Calculated properties

Crystal; Space group; System; Functional; Remark; Result; measured
VMoSe₄; -; two-dimensional structure; vdW-DF-cx; -; "average DOS within approximately ±0.2 eV of the Fermi level 0.549 states/eV per atom; spin polarisation near the Fermi level -14.97 %; highest spin moment of any atom 0.637 μB"; -
WNbO₄; Cmmm, orthorhombic; lattice fixed to that of WVO₄; LAK; -; average DOS within approximately ±0.2 eV of the Fermi level 0.469 states/eV per atom; -
Sn₂PbSi; P2₁/m, monoclinic; -; r²SCAN+rVV10; -; average DOS within approximately ±0.2 eV of the Fermi level 0.073 states/eV per atom; -
PdSnSb2; R3m; +0.75% shear strain between [11-20] and [1-100]; DFT (PBEsol); -; "average DOS within approximately ±0.2 eV of the Fermi level 0.405 states/eV per atom; Fermi velocity averaged over the Fermi surface 7.088 10⁵ m/s; strain energy per atom 0.046 meV/atom; τ 0.067 GPa"; -
PbSiCSn; P3m1, trigonal; under 2 GPa pressure; DFT-LDA; doubtful; average DOS within approximately ±0.2 eV of the Fermi level 0.315 states/eV per atom; -
NiGe; Pnma, orthorhombic; lattice fixed to that of NiSi; DFT (PBEsol); -; average DOS within approximately ±0.2 eV of the Fermi level 0.259 states/eV per atom; -
TaTiSi₂; Cmmm, orthorhombic; biaxial ε_∥ = +0.8%, (010) plane; DFT-LDA; -; "average DOS within approximately ±0.2 eV of the Fermi level 0.519 states/eV per atom; strain energy per atom 2.210 meV/atom; mean biaxial stress (tension positive) 3.051 GPa"; -
TiNbMoSi6; P2; +1.5% biaxial strain in the (001) plane; DFT (PBEsol); -; "average DOS within approximately ±0.2 eV of the Fermi level 0.338 states/eV per atom; strain energy per atom 8.356 meV/atom; mean biaxial stress (tension positive) 6.514 GPa"; -
PtNi3SiGe3; Pm; -1.6% biaxial strain in the (001) plane; DFT (PBEsol); -; "average DOS within approximately ±0.2 eV of the Fermi level 0.343 states/eV per atom; strain energy per atom 6.019 meV/atom; mean biaxial stress (tension positive) -4.314 GPa"; -
face-centered cubic Cd; -; -; vdW-DF-cx; -; average DOS within approximately ±0.2 eV of the Fermi level 0.353 states/eV per atom; -
V₂NPO; P2/m, monoclinic; -; DFT (PBEsol); -; average DOS within approximately ±0.2 eV of the Fermi level 0.794 states/eV per atom; -
CoF₃; R-3c, rhombohedral; -; revPBE; -; "average DOS within approximately ±0.2 eV of the Fermi level 0.804 states/eV per atom; spin polarisation near the Fermi level -53.71 %; highest spin moment of any atom 1.895 μB"; ordered moment 4.4 μB (for Co, 4.2 K)
Hf₄CN₃; Pm-3m, cubic; under biaxial strain of +1% in the (001) plane, other dimensions fixed; r2SCAN meta-GGA; -; "average DOS within approximately ±0.2 eV of the Fermi level 0.263 states/eV per atom; strain energy per atom 4.831 meV/atom; mean biaxial stress (tension positive) 6.771 GPa"; -
CsSb2; Fd-3m; -; DFT (PBEsol); doubtful; average DOS within approximately ±0.2 eV of the Fermi level 0.917 states/eV per atom; -
ScVMo₂; P2/m, monoclinic; biaxial ε_∥ = +1.5%, (010) plane; DFT (PBEsol); -; "average DOS within approximately ±0.2 eV of the Fermi level 0.993 states/eV per atom; Fermi velocity averaged over the Fermi surface 3.795 10⁵ m/s; strain energy per atom 4.339 meV/atom; mean biaxial stress (tension positive) 2.903 GPa"; -
TaNbCN; Pmm2, orthorhombic; -; AM05; -; average DOS within approximately ±0.2 eV of the Fermi level 0.524 states/eV per atom; -
PdNiSi₂; Pmn2₁, orthorhombic; -; DFT (PBEsol); doubtful; average DOS within approximately ±0.2 eV of the Fermi level 0.240 states/eV per atom; -
TaCrC₂; P-6m2, hexagonal; under 5 GPa pressure; r²SCAN+rVV10; -; "average DOS within approximately ±0.2 eV of the Fermi level 0.631 states/eV per atom; Fermi velocity averaged over the Fermi surface 3.703 10⁵ m/s"; -
InGa4AsSb4; R3m; -; AM05; doubtful; average DOS within approximately ±0.2 eV of the Fermi level 0.039 states/eV per atom; -
MnPdPtCo; P4mm; -; TPSS; -; "average DOS within approximately ±0.2 eV of the Fermi level 1.154 states/eV per atom; Fermi velocity averaged over the Fermi surface 2.778 10⁵ m/s; spin polarisation near the Fermi level -5.12 %; highest spin moment of any atom 3.182 μB"; -
Fe2P-type Pt₂Ge; -; -; DFT (PBEsol); -; average DOS within approximately ±0.2 eV of the Fermi level 0.224 states/eV per atom; -
SnPtSe₄; C2/m, monoclinic; -; DFT-LDA; -; average DOS within approximately ±0.2 eV of the Fermi level 0.151 states/eV per atom; -
Pd₂Ni₂GeSi₃; Pm, monoclinic; biaxial ε_∥ = -1%, (001) plane; DFT (PBE); -; "average DOS within approximately ±0.2 eV of the Fermi level 0.349 states/eV per atom; strain energy per atom 2.012 meV/atom; mean biaxial stress (tension positive) -2.174 GPa"; -
Mn4C2AsCl; P-6m2; -; DFT (PBEsol); -; "average DOS within approximately ±0.2 eV of the Fermi level 0.679 states/eV per atom; spin polarisation near the Fermi level -39.86 %; highest spin moment of any atom 2.117 μB"; -
Cu₂ZnSnO₄; P-3m1, trigonal; -; DFT (PBEsol); -; average DOS within approximately ±0.2 eV of the Fermi level 0.570 states/eV per atom; -
Sb₂Se₂Te; R-3m, rhombohedral; lattice fixed to that of Ga₂Se₂Te; DFT-LDA; -; average DOS within approximately ±0.2 eV of the Fermi level 0.199 states/eV per atom; -
ScFeGe; P-62m, hexagonal; biaxial ε_∥ = -0.5%, (10-10) plane; DFT-LDA; -; "average DOS within approximately ±0.2 eV of the Fermi level 1.139 states/eV per atom; spin polarisation near the Fermi level -52.44 %; highest spin moment of any atom 1.621 μB"; unstrained ScFeGe (hexagonal Fe2P-type, P-62m): ordered moment 0.53 μB (single crystal, for Fe, 4 K, single-crystal neutron diffraction)
D022 TaAl₃; -; ε_[110] = +2%, uniaxial; DFT (PBEsol); -; "average DOS within approximately ±0.2 eV of the Fermi level 0.162 states/eV per atom; Fermi velocity averaged over the Fermi surface 3.410 10⁵ m/s; strain energy per atom 5.629 meV/atom; stress along the uniaxial loading direction (positive for tension) 5.624 GPa"; -
HfTiNb₂N₄; P2/m, monoclinic; biaxial ε_∥ = -1.5%, (001) plane; r2SCAN meta-GGA; -; "average DOS within approximately ±0.2 eV of the Fermi level 0.390 states/eV per atom; strain energy per atom 7.501 meV/atom; mean biaxial stress (tension positive) -7.503 GPa"; -
WMo; Cmmm; -; DFT (PBEsol); -; "average DOS within approximately ±0.2 eV of the Fermi level 0.528 states/eV per atom; Fermi velocity averaged over the Fermi surface 7.970 10⁵ m/s"; -
B2 CuZr; -; ε_[110] = +1%, uniaxial; revPBE; -; "average DOS within approximately ±0.2 eV of the Fermi level 1.398 states/eV per atom; Fermi velocity averaged over the Fermi surface 2.930 10⁵ m/s"; -
GaAs; P6₃/mmc, hexagonal; -; DFT (PBE); -; "average DOS within approximately ±0.2 eV of the Fermi level 0.443 states/eV per atom; Fermi velocity averaged over the Fermi surface 8.524 10⁵ m/s; energy difference ΔE with respect to the zincblende phase 353.8 meV/atom"; -